Calculated properties

Calculations on Sr₃WO₆ (space group No. 148) with PET-MAD-S 1.6+D3(BJ) (machine-learned potential) yield a volume of 15.8 Å³/atom.

With MACE-MPA-0 (machine-learned potential), we obtain for Pb₃Zn₃S₅Se (space group No. 156) a volume of 27.3 Å³/atom.

With optB88-vdW, we obtain for AuInNCl (space group No. 160) a volume of 18.3 Å³/atom.

Calculations on Cs₂HgS₂O₆ (space group No. 166) with MACE-MPA-0+D3(BJ) (machine-learned potential) yield a volume of 18.7 Å³/atom.

Calculations on CdZnAsCl (space group No. 160) with PBE+D3(BJ) yield a volume of 26.9 Å³/atom.

With DFT (LDA), we obtain for AlBN₂ (space group No. 26) (+1% uniaxial deformation along [100]) a volume of 7.9 Å³/atom.

Calculations on TaHf4C2N3 (space group R-3m) (+1.6% biaxial strain in the (0001) plane) with PET-OMAD-S (machine-learned potential) yield a volume of 11.7 Å³/atom.

Calculations on Sc₈AlInN₁₀ (space group No. 2) with DFT-PBE yield a volume of 11.4 Å³/atom.

Calculations on Ge5Si7 (space group P3m1) (-1.5% biaxial strain in the (10-10) plane) with GFN1-xTB (tight binding) yield a volume of 22.5 Å³/atom.

With SevenNet-l3i5 (machine-learned potential), we obtain for La₃FeO₆ (space group No. 156) a volume of 15.1 Å³/atom.

With DFT-PBE, we obtain for Ba₂BiTaO₆ (space group No. 148) a volume of 16.1 Å³/atom.

With DFT-PBEsol, we obtain for Fe₆CoPdNi₂ (space group No. 99) (-1.5% uniaxial deformation along [100]) a volume of 11.4 Å³/atom.

Calculations on Ba₂Si₃C (space group No. 155) with DFT-PBE yield a volume of 26.1 Å³/atom.

In experiments on unstrained SrTiO3 (Pm-3m), the volume is 11.91 Å³/atom (diffraction). With PET-MAD-S 1.6 (machine-learned potential), we obtain for cubic SrTiO₃ ((111) biaxial strain, ε = -4.5%) a volume of 11.2 Å³/atom.

With DFT-PBEsol, we obtain for SnSi4CGe4 (space group R3m) (at 1 GPa) a volume of 20.0 Å³/atom.

Calculations on Y2ScAlO6 (space group P4/mmm) with SevenNet-0 (machine-learned potential) yield a volume of 11.6 Å³/atom.

Calculations on TaSbO₅ (space group No. 107) (under an applied pressure of 20 GPa) with SevenNet-l3i5 (machine-learned potential) yield a volume of 15.7 Å³/atom.

Calculations on AlBP2 (space group Cmm2) with rev-vdW-DF2 yield a volume of 20.3 Å³/atom.

With PBE+D3(BJ), we obtain for TiMoSSe₃ (space group No. 156) a volume of 19.6 Å³/atom.

Measurements on SnSe2 (P-3m1) find a volume of 25.64 Å³/atom (diffraction). Calculations on 4H-SnSe₂ with PBE+D3(BJ) yield a volume of 25.5 Å³/atom.

With vdW-DF-cx, we obtain for AgCuAu2Sn2 (space group Immm) (-1% biaxial strain in the (010) plane) (remark: doubtful: it relaxed to a cell whose proportions differ from the given one's by over 8%) a volume of 19.0 Å³/atom.

Calculations on A15 V₃As (space group No. 223) ((110) biaxial strain, ε = +0.5%) with DFT-PBE yield a volume of 13.3 Å³/atom.

With PBE+D3(BJ), we obtain for SnMgO₂ (space group No. 99) (under an applied pressure of 4 GPa) a volume of 15.1 Å³/atom.

With optB88-vdW, we obtain for SnSSe (space group No. 10) a volume of 25.5 Å³/atom.

Calculations on ZrMnFe (space group No. 8) with DFT-PBE yield a volume of 14.3 Å³/atom.

With GFN1-xTB (tight binding), we obtain for AlW7 (space group P2/m) a volume of 16.6 Å³/atom.

Calculations on Mg₂AuIn (space group No. 25) ((010) biaxial strain, ε = +2%) with DFT-PBE yield a volume of 21.7 Å³/atom.

With DFT-PBE, we obtain for InCu7O4 (space group P2/m) (-3% uniaxial strain along [001]) a volume of 14.7 Å³/atom.

Calculations on Co3GeSnS2 (space group R-3m) (spins ferromagnetic) with DFT-PBEsol yield a volume of 14.0 Å³/atom.

With PET-OMat-S (machine-learned potential), we obtain for Sc₄InAl₃N₈ (space group No. 12) (+1% uniaxial deformation along [100]) a volume of 10.6 Å³/atom.

With DFT (LDA), we obtain for MnBi₂P₂I₂ (space group No. 166) a volume of 25.6 Å³/atom.

With MACE-MPA-0+D3(BJ) (machine-learned potential), we obtain for ordered WS₁.₇₅Se₀.₂₅ (space group No. 156) (-3% uniaxial deformation along [112̄0]) a volume of 17.9 Å³/atom.